Calculated properties

r²SCAN run on TaPbNO2 [P4mm, #99], fixed CaTaNO2 cell finished: hole conductivity effective mass (directional harmonic mean) = 0.349 m₀
r²SCAN run on AlCaF6 [Fm-3m, #225] finished: average DOS within approximately ±0.2 eV of the Fermi level = 1.409 states/eV per atom
BEEF-vdW run on Al3Cu2Rh [P-3m1, #164] finished: bulk modulus B = 139 GPa
LDA run on GaNi9Sc2 [P4/mmm, #123], (001) in-plane biaxial strain of +2.4%, no out-of-plane cell relaxation (remark: doubtful) finished: strain energy = 15.97 meV per atom, half-trace of the in-plane stress tensor (compression negative) = 8.826 GPa
MACE-MPA-0 (machine-learned potential) run on SnAu2Sb2 [R-3m, #166], biaxially strained by -3% in the (0001) plane finished: atomic volume = 24.7 Å³ per atom
PET-MAD-S 1.6+D3(BJ) (machine-learned potential) run on C8H10N2 [P21/c, #14], pressurized to 6 GPa finished: atomic volume = 6.9 Å³ per atom; vs measured: C8H10N2 (P21/c) at ambient pressure: volume 9.35 Å³/atom (295 K, diffraction)
rSCAN run on LaCuCdAs2 [P3m1] (remark: doubtful: it includes the strain energy of another functional's geometry) finished: formation energy = -0.80 eV/atom
r²SCAN run on pyrite-type PdSe2, pressurized to 5 GPa finished: cell parameter a = 6.137 Å, density = 7.596 g/cc, mean nearest-neighbour (NN) spacing = 2.446 Å, minimum first-shell distance around Pd = 2.572 Å, longest center-to-vertex distance in the Pd coordination polyhedron = 2.572 Å, volumetric strain = -4.689 %; vs measured: PdSe2 (distorted pyrite-type orthorhombic, Pbca) at ambient pressure: density 6.77 g/cm³